Simulation summary

Cd2Bi (P6/mmm) was studied in r2SCAN (remark: without LO-TO splitting), where its maximum zone-center phonon frequency (no LO-TO splitting) equals 130 cm⁻¹.
BiCu2InO4 (P2/m) was studied in MACE-MPA-0 (machine-learned potential) (remark: without LO-TO splitting), where its maximum zone-center phonon frequency (no LO-TO splitting) equals 577 cm⁻¹.
Cs2PtC2 (P-3m1) was studied in PBEsol (remark: without LO-TO splitting), where its maximum zone-center phonon frequency (no LO-TO splitting) equals 1797 cm⁻¹. As measured, Cs2PtC2 (P-3m1) has a highest zone-centre phonon of 1835 cm⁻¹ (powder, Raman).
LiCa4GaAs4 (Cm) (uniaxially strained by +2.4% along [001], zero transverse strain) was studied in PET-OMat-S (machine-learned potential) (remark: without LO-TO splitting), where its maximum zone-center phonon frequency (no LO-TO splitting) equals 450 cm⁻¹.
ZrVCl6 (Fm-3m) was studied in SevenNet-0 (machine-learned potential) (remark: not the ground state; without LO-TO splitting), where its maximum zone-center phonon frequency (no LO-TO splitting) equals 340 cm⁻¹.
Within PET-MAD-S 1.6 (machine-learned potential), HfTaV2Si4 (Pmmm) (remark: without LO-TO splitting) is found to have a maximum zone-center phonon frequency (no LO-TO splitting) of 397 cm⁻¹.
AgTaP2 (R-3m) was studied in PET-OMAD-S (machine-learned potential) (remark: without LO-TO splitting), where its maximum zone-center phonon frequency (no LO-TO splitting) equals 329 cm⁻¹.
Cs2SeBr6 (Fm-3m) (+1.2% uniaxial strain along [111]) was studied in PBEsol (remark: without LO-TO splitting), where its maximum zone-center phonon frequency (no LO-TO splitting) equals 219 cm⁻¹.
Within PBEsol, Sr2TiSnO6 (P4/mmm) (remark: without LO-TO splitting) is found to have a maximum zone-center phonon frequency (no LO-TO splitting) of 771 cm⁻¹.
Within PET-MAD-S 1.6 (machine-learned potential), ZrSi3C2Ge2 (Pmm2) (remark: without LO-TO splitting) is found to have a maximum zone-center phonon frequency (no LO-TO splitting) of 832 cm⁻¹.
Within LDA, LiMg2Pt (Fm-3m) (remark: without LO-TO splitting) is found to have a maximum zone-center phonon frequency (no LO-TO splitting) of 372 cm⁻¹.
Within PET-OMAD-S+D3(BJ) (machine-learned potential), Ga2TeSe (R3m) (remark: without LO-TO splitting) is found to have a maximum zone-center phonon frequency (no LO-TO splitting) of 294 cm⁻¹.
Cu3Sn (P6_3/mmc) (+3% uniaxial deformation along [1-100]) was studied in MACE-MPA-0 (machine-learned potential) (remark: without LO-TO splitting), where its maximum zone-center phonon frequency (no LO-TO splitting) equals 196 cm⁻¹.
CaCdZnO3 (P3m1) was studied in SevenNet-l3i5 (machine-learned potential) (remark: without LO-TO splitting), where its maximum zone-center phonon frequency (no LO-TO splitting) equals 513 cm⁻¹.
Within PET-MAD-S 1.6 (machine-learned potential), Ca3CTe (Pm-3m) (remark: without LO-TO splitting) is found to have a maximum zone-center phonon frequency (no LO-TO splitting) of 363 cm⁻¹.
Ba6ZrSnO2 (P4/mmm) was studied in SevenNet-0 (machine-learned potential) (remark: without LO-TO splitting), where its maximum zone-center phonon frequency (no LO-TO splitting) equals 234 cm⁻¹.